Calculated properties

[PBE] hexagonal MoP: volume = 14.6 Å3/atom; vs experiment: volume 14.35 Å³/atom (diffraction)
[PET-OMat-S (machine-learned potential)] Ba2MnVO6 (Pmm2, #25): volume = 13.5 Å3/atom
[PET-OMat-S (machine-learned potential)] ZrSiSe4 (P-4m2, #115), external pressure of 2 GPa: volume = 22.8 Å3/atom
[optB88-vdW] hexagonal perovskite CsMgCl3: volume = 27.5 Å3/atom
[PBEsol] InGa2P2Sb (Imm2): volume = 24.3 Å3/atom
[PBE] Li9Tb2Co3As7 (P-6, #174): volume = 15.4 Å3/atom
[PET-MAD-S 1.6 (machine-learned potential)] 4H-SiC, initially P63mc, polymorph 2: volume = 10.4 Å3/atom; vs experiment: SiC (24-layer polytype, R3m): volume 10.37 Å³/atom (diffraction)
[PBEsol] MgCdZn2O4 (Amm2, #38), -1.6% axial strain in the [010] direction: volume = 13.4 Å3/atom